Calculated properties

## tetragonal Mo1 Ru5 Si4 [P4/mmm]
MACE-MPA-0 (machine-learned potential) results
bulk modulus B: 307 GPa

## IrCu4 [Immm], on the lattice of IrNi4
DFT-PBEsol results
average DOS within approximately ±0.2 eV of the Fermi level: 0.673 states/eV per atom

## Mg5Y [P4/mmm]
DFT (r2SCAN) results
average volume per atom: 24.0 A^3/atom

## Ge2SiN4 [Fd-3m], -2.25% biaxial strain in the (001) plane, other dimensions held
DFT (LDA) results
strain energy: 19.29 meV per atom
average in-plane stress (σxx + σyy)/2 (tensile > 0): -15.87 GPa

## triclinic C6H3I2NO3 [P-1]
HSE06+D3(BJ) results
remark: doubtful: it includes the strain energy of another functional's geometry
formation energy per atom: -0.15 eV atom⁻¹

## tetragonal Co3 Pd5 [P4/mmm], (001) plane strained biaxially by -1.5%
PET-OMat-S (machine-learned potential) results
average volume per atom: 13.6 A^3/atom

## Au5Ag4Bi [P3m1]
DFT (r2SCAN) results
lattice parameter a: 4.548 Å
c lattice constant: 11.76 Å
mass density: 12.81 g/cc
average nearest-neighbor distance: 2.760 Å

## tetragonal Mo2 Nb1 O6 [P42/mnm]
DFT (r2SCAN) results
computed Eg: 0.00 eV

## tetragonal Hf1 Sc2 Zn6 Zr3 [I4mm], +2% biaxial (001) strain at constant perpendicular cell length
hybrid DFT (HSE06) results
computed Eg: 0.00 eV

## rhombohedral Al4 Co1 Cu1 Ti2 [R-3m]
vdW-DF-cx results
average DOS within approximately ±0.2 eV of the Fermi level: 0.857 states/eV per atom

## orthorhombic Co1 Pt1 Rh1 Ta1 [Pmmm], under uniaxial strain of +1% in the [001] direction, other dimensions fixed
DFT-PBEsol results
average DOS within approximately ±0.2 eV of the Fermi level: 0.522 states/eV per atom
average Fermi velocity: 3.245 10⁵ m/s
spin polarization near the Fermi level: -24.93 %
maximum site-projected spin moment: 0.705 Bohr magnetons
spin-orbit-induced magnetic anisotropy energy (positive for an easy axis): -0.037 meV per atom
MAE per unit volume (positive for easy-axis anisotropy): -0.430 MJ/m³

## Ta2SnO6 [C2/c]
DFT (r2SCAN) results
remark: doubtful
CBM effective mass: 1.66 m₀

## trigonal Be1 Te6 Zn5 [P3m1]
DFT (r2SCAN) results
lattice parameter a: 4.259 Å
c lattice constant: 21.09 Å
mass density: 5.519 g/cc
average nearest-neighbor distance: 2.597 Å

## tetragonal Au1 In3 P2 Te2 [P-4m2]
SevenNet-l3i5 (machine-learned potential) results
minimum optical phonon frequency ω_min at the Γ point (imaginary modes negative): 18.27 cm^-1

## monoclinic Co4 K1 Rb1 Te4 [C2/m], AFM, alternating (110) planes
DFT-PBEsol results
magnetic moment: 0.00 μB/atom

## FeNi7B4 [Cmm2]
OFR2 results
magnetic moment: 0.18 μB/atom

## Li8SnPbO8 [Amm2]
LDA+U results
reciprocal of the direction-averaged inverse hole effective mass: 1.527 m₀

## ScMn2Al4 [I4/mmm]
DFT (r2SCAN) results
mass density: 4.011 g/cc
lattice parameter a: 6.498 Å
c lattice constant: 5.152 Å
mean Al-site bond distance (CN = 9): 2.680 Å

## rhombohedral Mo1 N2 Sc1 [R-3m]
vdW-DF-cx results
average DOS within approximately ±0.2 eV of the Fermi level: 0.368 states/eV per atom
average Fermi velocity: 5.223 10⁵ m/s

## rhombohedral ordered Mg0.375Hg0.625S [R3m]
MACE-MPA-0 (machine-learned potential) results
remark: without LO-TO splitting
highest phonon wavenumber at q = 0 (without LO–TO splitting): 334 cm^-1

## tetragonal Rh3 W1 [I4/mmm]
hybrid DFT (HSE06) results
average volume per atom: 13.9 A^3/atom
lab value: Rh3 W1 (P63/mmc): volume 14.00 Å³/atom (diffraction)

## rhombohedral Bi1 Fe1 O6 Sr1 Ti1 [R3]
DFT-PBEsol results
remark: not the ground state
G_Hill: 54.21 GPa
isotropic Young's modulus in the Voigt–Reuss–Hill (VRH) scheme: 141.8 GPa
elastic modulus C11: 245.2 GPa
elastic modulus C12: 116.4 GPa
elastic modulus C13: 59.52 GPa
elastic modulus C33: 177.4 GPa

## tetragonal O1 Sb2 Yb4 [I4/mmm], using the Yb4As2O cell parameters
r²SCAN+D4 results
CBM effective mass: 0.13 m₀

## Ta4SnC2As [P-6m2]
AM05 results
remark: doubtful: it includes the strain energy of another functional's geometry
formation energy per atom: -0.54 eV atom⁻¹

## ilmenite-type CaSnO3, (0001) plane strained biaxially by -3%
CHGNet 0.3.0 (machine-learned potential) results
strain energy: 15.80 meV per atom
average in-plane stress (σxx + σyy)/2 (tensile > 0): -6.151 GPa

## monoclinic Al7 Co1 Mo1 Ta2 [Cm]
PET-OMat-S (machine-learned potential) results
bulk modulus B: 138 GPa

## trigonal Nb5 W4 [P-3m1]
DFT (r2SCAN) results
average DOS within approximately ±0.2 eV of the Fermi level: 0.722 states/eV per atom

## tetragonal Ca2 Fe3 O8 Y1 [P4/mmm]
hybrid DFT (HSE06) results
maximum site-projected spin moment: 4.270 Bohr magnetons

## orthorhombic Co1 Fe1 Mn2 [Imm2]
DFT-PBEsol results
formation energy per atom: 0.09 eV atom⁻¹

## tetragonal Mn1 Pd8 [I4/mmm], spin-polarized, FM
hybrid DFT (HSE06) results
computed Eg: 0.00 eV

## SeOH2 [Pca21], at 1.5 GPa
r²SCAN+D3(BJ) results
CBM effective mass: 0.39 m₀

## monoclinic Ba1 La1 Ni1 O6 Sb1 [Cm], P = 4 GPa
DFT (r2SCAN) results
average volume per atom: 12.7 A^3/atom